Calculated properties

* the gas-phase dissociative electron attachment e⁻ + GaCl(NH2)2 → GaCl(NH2)⁻ + NH2: B2GP-PLYP-D3(BJ)//ωB97X-D3(BJ) (remark: not checked against measurements) thermochemical threshold energy at 0 K 1.51 eV
* LaNi (Cmcm), axes a < c < b: DFT-PBEsol lattice constant a 3.787 Å, lattice constant b 10.692 Å, lattice constant c 4.284 Å [measured: a = 3.907, b = 10.81, c = 4.396 Å (on the paper's own axes)]
* cleavage of hydrogen from surface-bound CH$_{3}$CH$_{2}$CH$_{2}$CH$_{3}$, with CH$_{3}$CH$_{2}$CH$_{2}$CH$_{2}$ and H both staying adsorbed, on θ-CuAl$_{2}$(001) terminated by aluminum: harmonic transition-state theory on r2SCAN+rVV10//rev-vdW-DF2 (remark: the same calculation in rev-vdW-DF2 missed its lab check on barriers) log10 of the forward rate constant in s⁻¹ (200 °C) -1.4, log10 of the forward rate constant in s⁻¹ (300 °C) 0.9, log10 of the forward rate constant in s⁻¹ (400 °C) 2.6, log10 of the backward rate constant in s⁻¹ (300 °C, per site at unit coverages) 4.1, log10 of the reaction probability per collision from the gas (300 °C) -11.7
* wurtzite CoO(0001) with 5.7 bridging OH per nm² (a model of cobalt's native oxide), reaction Ru(tmm)(CO)3 → C7H5O3Ru* + H* (by C-H scission, and then H2O leaves to the gas; Ru(tmm)(CO)3 = tricarbonyl(trimethylenemethane)ruthenium) at a full inhibitor layer of acetic acid (bound by AcOH + OH* → C2H3O2* + H2O; 5.7 per nm²), less one molecule per cell,, 1.40 nm² cell, gas at 10 Pa: transition-state theory on rev-vdW-DF2//r2SCAN+rVV10 (remark: not checked against measurements; from a constrained structure, not a true saddle; the highest top is that of the by-product's leaving; the true top may be higher; this method nearly closes the oxide's gap; with estimated vibrations) log10 of the rate constant of the reaction from the adsorbed state in s⁻¹ (250 °C) -4.7
* an isolated pair of neutral As and Se atoms, lowest electronic state found, classical scattering by the repulsive part of the potential, by centre-of-mass energy: scalar-relativistic ωB97M-V (remark: not checked against measurements) momentum-transfer cross section (at 100 eV) 4.07 Å², momentum-transfer cross section (at 300 eV) 2.50 Å², momentum-transfer cross section (at 1000 eV) 1.39 Å², momentum-transfer cross section (at 3000 eV) 0.723 Å²
* amorphous SiCN:H dielectric whose H atomic fraction is 39% (represented by Si$_{36}$N$_{22}$C$_{28}$H$_{54}$), reaction Si-N + H2 → Si-H + H-N of one molecule with one Si-N bond, at one 1.78 Å bond picked as typical, with the attacked Si bonded to 3 N and 1 C, and the leaving N to 3 Si at angles of 120° and 125° to the bond, in the product: r2SCAN+rVV10 (remark: the glass is a bond-switching model) Bader charge of the attacked Si 2.91 e, Bader charge of the leaving N -2.05 e, Bader charge of the molecule's attacking H -0.68 e, Bader charge of the transferred H 0.47 e
* dissociative electron ionisation of an isolated GeH$_{2}$(NH$_{2}$) molecule into GeH(NH$_{2}$)⁺, atomic hydrogen and 2 outgoing electrons: CCSD(T)//ωB97X-D3(BJ) (remark: not checked against measurements) thermochemical threshold energy at 0 K 10.44 eV
* ZrO$_{2}$(-111) (monoclinic, hydroxylated, bridging OH at 4.5 nm⁻²), N atom (in C6H18N3O3Zr; bonded to 2 C and Zr) of the adsorbed product of the step O-Zr(NMe2)3* + O3 → O-Zr(NMe2)2(NMeCH2-OOOH)* (earlier: Zr(NMe2)4 binds at O-H and loses NMe2 as HNMe2), coverage 0.75 per nm²: r2SCAN ΔSCF on r2SCAN+rVV10 geometries (remark: not checked against measurements; the product may have lower forms) core-level N 1s binding-energy shift (relative to N bonded to 2 C and Zr in gaseous Zr(NMe2)4) -0.49 eV, initial-state part of the N 1s shift (relative to N bonded to 2 C and Zr in gaseous Zr(NMe2)4) 0.42 eV, final-state (screening) part of the N 1s shift (relative to N bonded to 2 C and Zr in gaseous Zr(NMe2)4) -0.91 eV
* *MoCl$_{4}$ + *H → *MoCl$_{3}$ + *HCl on Mo(321): r2SCAN+rVV10//rev-vdW-DF2 (remark: the same calculation in rev-vdW-DF2 missed its lab check; probably too high; only an estimate, as no saddle converged; a reactant or product has no intact minimum) activation barrier from the separately adsorbed reactants 3.14 eV
* the gas-phase silylation WCl5 + SiH2Cl2 → W(SiHCl2)Cl4 + HCl: ωB97X-D3(BJ) W-Cl distance (reacting bond in the first reactant) 2.30 Å, W-Cl Mayer bond order (reacting bond in the first reactant) 1.10, Hirshfeld charge on the W in the first reactant 0.51 e, H-Si distance (reacting bond in the second reactant) 1.47 Å, H-Si Mayer bond order (reacting bond in the second reactant) 0.94
* wurtzite ZnO (P6$_{3}$mc, #186), Zn vacancy neighboring a Cu dopant on a Zn site (V$_{Zn}$–Cu$_{Zn}$), charge -1, spin 1, about Cs symmetry, nucleus: O with 1 Cu at 1.91 Å and 3 Zn at 2.01 to 2.03 Å, 1.91 Å from the atom with the most spin, mean of 2 alike: DFT-HSE06 isotropic ¹⁷O hyperfine coupling a -26.3 MHz, axial ¹⁷O hyperfine coupling b (A∥ = a + 2b) -17.1 MHz, quadrupole coupling eQVzz/h of ¹⁷O -4.05 MHz, field-gradient asymmetry η 0.09, net spin on the atom (in its Voronoi cell) 0.211 electrons, net s spin on the atom (in its PAW sphere) 0.008 electrons
* gaseous PdCp(OH), name: (cyclopentadienyl)(hydroxo)palladium: B2GP-PLYP-D3(BJ)//ωB97X-D3(BJ) (remark: not checked against measurements; a ground state's spin is unsure) vertical ionization energy 7.35 eV, adiabatic ionization energy 7.12 eV, vertical electron affinity 1.35 eV, adiabatic electron affinity 1.87 eV
* Hf(OiPr)4 adsorbed on β-Si3N4(0001) with 6.0 NH2 and 6.0 NH per nm², coverage 0.67 per nm², intact: ωB97M-V//r2SCAN+rVV10 (remark: not checked against measurements; counts from the monomer, though the vapour can be largely dimers) adsorption energy (negative if bound) -1.56 eV
* c-BAs, interstitial Ta atom (Ta$_{i}$), charge +1, no free-carrier scattering: PBEsol (partly with r2SCAN force constants) + T-matrix and Boltzmann transport (remark: the same calculation in r2SCAN missed its lab check on dopants that give free carriers; rough, as it's largely extrapolated to long waves; from a small supercell, whose images affect the defect strongly) lattice thermal conductivity at 300 K (1e21 defects/cm³) 19.6 W/(m K)
* reaction SiCl(NH$_{2}$)(g) → SiCl(g) + NH$_{2}$(g): CCSD(T)//ωB97X-D3(BJ) (remark: not checked against measurements) bond dissociation energy at 0 K 4.49 eV
* bare (001) surface of C54-TiSi$_{2}$, surface Ti atom (bonded to 7 Si, and to Cl of the adsorbate; 0.1 Å above the adsorbate-free surface's top heavy atom) beside intact adsorbed AlCl3, coverage 0.64 per nm²: r2SCAN on r2SCAN+rVV10 geometries (remark: the thin slab distorts; the surface is metastable, as it has a lower form; at best metastable, as a reacted form is lower; a bond of the surface opens) Bader charge of Ti (ground state) 1.31 e, Bader charge of Ti (with the core hole, counting its charge) 0.91 e
* Rh(acac)3* → Rh(acac)2* + acac* on O-precovered Rh(111) (5.1 O/nm²), 1.57 nm² cell, acac: acetylacetonate: harmonic transition-state theory on r2SCAN+rVV10//rev-vdW-DF2 (remark: the same calculation in rev-vdW-DF2 missed its lab check on clean surfaces' barriers; the energy of spin polarization is rev-vdW-DF2's; DFT didn't follow the whole path; the slab's lower magnetic state isn't used; may be too fast, as any rise to the separated fragments isn't counted) log10 of the forward rate constant in s⁻¹ (200 °C) -1.2, log10 of the forward rate constant in s⁻¹ (300 °C) 1.5, log10 of the forward rate constant in s⁻¹ (400 °C) 3.5
* elementary step acac* + NH$_{3}$* -> Hacac* + NH$_{2}$* on the Co(0001) surface, Hacac: acetylacetone (enol), acac: acetylacetonate: rev-vdW-DF2 (remark: not checked against measurements) reaction energy (each species adsorbed separately) 0.62 eV
* substitution step from [NbO(OH)3(H2O)2] + NH3 to [NbO(NH3)(OH)3(H2O)] + H2O in water: r2SCAN-D4/SMD//B3LYP-D4 with no outer waters (remark: not checked against measurements, and ωB97M-V/SMD's mean absolute error on binding constants is 8.1 log units) log10 of the equilibrium constant at 25 °C 3.1
* bare Si(100) in the p(2×2) buckled-dimer reconstruction, O atom (bonded to C, and to Si of the surface) of intact adsorbed hexafluoroacetylacetone (enol), coverage 0.85 per nm²: HSE06 ΔSCF on r2SCAN+rVV10 geometries (remark: not checked against measurements) core-level O 1s binding-energy shift (relative to O bonded to C in gaseous Hhfac) -1.50 eV
* dissociation of gas-phase WO$_{2}$(NH$_{2}$)⁺ into WO(NH$_{2}$)⁺ and O: ωB97M-V//ωB97X-D3(BJ) (remark: not checked against measurements; a ground state's spin is unsure) dissociation energy at 0 K 6.34 eV
* alpha-Al$_{2}$O$_{3}$, interstitial Ga atom (Ga$_{i}$), in the lowest form on its migration path: DFT-HSE06 (remark: a rival form or path lies close; not checked against measurements) relaxation volume (charge +3, Fermi level at the valence band top) 15.8 Å³, relaxation volume (charge +3, Fermi level at the conduction band bottom) 40.4 Å³
* wurtzite ZnO containing 50 at.% cadmium relative to total cations, stress-free, one quasi-random Zn24Cd24O48 cell, uniform polarization reversal through the layered hexagonal structure: HSE06 on r2SCAN+rVV10 geometries (remark: not checked against measurements) switching barrier 86.8 meV per formula unit
* amorphous In-Ga-Zn oxide (In:Ga:Zn = 4:1:1), O atom (bonded to 3 In and 1 Zn at 1.99 to 2.40 Å), defect-free, quenched sample 3: DFT-r2SCAN (remark: such values missed their lab check; a learned potential made the glass) quadrupole coupling C_Q of ¹⁷O -2.59 MHz, field-gradient asymmetry η 0.75
* beta-Ga2O3 (C2/m), Mg on Ga's site, charge 0, spin 1/2, on the Ga site with 6 O at a mean 2.00 Å, about C1 symmetry, nucleus: Ga with 6 O at 1.93 to 2.09 Å, 2.09 Å from the atom with the most spin: r2SCAN on HSE06 geometries (remark: the isotropic part lacks core polarization; in a test radical the isotropic part was over 25% off the all-electron value) isotropic ⁶⁹Ga hyperfine coupling a -41.6 MHz, axial ⁶⁹Ga hyperfine coupling b (A∥ = a + 2b) 0.53 MHz
* gas-phase reaction Sc(acnac)3 → Sc(acnac)2 + acnac, acnac: 4-methylamino-3-penten-2-onato: a collision-limit estimate on PBE0-D3(BJ) (remark: not checked against measurements; the functionals disagree widely) log10 of an upper bound on the high-pressure rate constant in s⁻¹ (200 °C) -23.9, log10 of an upper bound on the high-pressure rate constant in s⁻¹ (300 °C) -16.0, log10 of an upper bound on the high-pressure rate constant in s⁻¹ (400 °C) -10.4
* gas-phase dissociation AsH2(OMe) → AsH(OMe) + H: ωB97M-V//ωB97X-D3(BJ) (remark: not checked against measurements) bond dissociation energy at 0 K 2.94 eV
* the aqueous cleavage of the Si-N bond of Si(OH)3-NH2 (a cluster model of silicon nitride) by water (helped by H3PO4), 3 further explicit waters, etchant at 1 mol/L, associative path: ωB97M-V/SMD//B3LYP-D4 (remark: this method missed its lab check; ωB97M-V's Si-N barriers are far below those from measured etch rates) Gibbs energy barrier at 25 °C (largest rise from the reactants or any minimum reached first, even off the path) 49.9 kJ/mol, log10 of the Eyring rate per bond in s⁻¹ (25 °C, 1 mol/L of etchant) 4.0, log10 of the second-order Eyring rate constant per bond in L mol⁻¹ s⁻¹ (25 °C, dilute limit) 9.1
* a free-standing (100) film of 6 cation layers cut from monoclinic (P21/c) Hf0.5Zr0.5O2, Hf and Zr in alternate planes, with 2 NH3 taken up on each face per 27 Å² cell: one-shot HSE06 on r2SCAN+rVV10 orbitals and geometries (remark: not checked against measurements; sensitive to the arrangement of H; the k-mesh can miss a band edge) ionisation energy (mean of both faces) 5.25 eV
* reaction ScCpCl* → ScCl* + (Cp)* on Sc/Si-terminated ScSi(010) (axes c < a < b): harmonic transition-state theory on r2SCAN+rVV10//rev-vdW-DF2 (remark: the same calculation in rev-vdW-DF2 missed its lab check on barriers; the program warned about an electronic state; a much lower path may exist) log10 of the forward rate constant in s⁻¹ (200 °C) -3.5, log10 of the forward rate constant in s⁻¹ (300 °C) -0.5, log10 of the forward rate constant in s⁻¹ (400 °C) 1.6, log10 of the backward rate constant in s⁻¹ (300 °C, per site at unit coverages) 8.4
* the fcc Al(111) / CsCl-type RhAl(110) junction, listed from the bottom up, matched at 13:7 surface cells, strained by up to 1.3%, close-packed rows parallel: RPBE (remark: the same calculation in r2SCAN missed its lab check; an idealized interface) work of adhesion (between the lower Al and the upper RhAl) 2.25 J/m²
* ScRu$_{6}$P$_{4}$ (P-6m2, #187), r2SCAN structure: r2SCAN + Boltzmann transport with a constant relaxation time (remark: this method missed its lab check on Hall coefficients for a constant mean free path; a component's sign depends on the scattering that is assumed; so anisotropic that a polycrystal's value can lie far from the mean) ordinary weak-field Hall coefficient at 295 K (negative if electron-like) (field along a) -1.09 ×10⁻¹⁰ m³/C, ordinary weak-field Hall coefficient at 295 K (negative if electron-like) (field along c) 4.22 ×10⁻¹⁰ m³/C, ordinary weak-field Hall coefficient at 295 K (negative if electron-like) (averaged over directions) 0.676 ×10⁻¹⁰ m³/C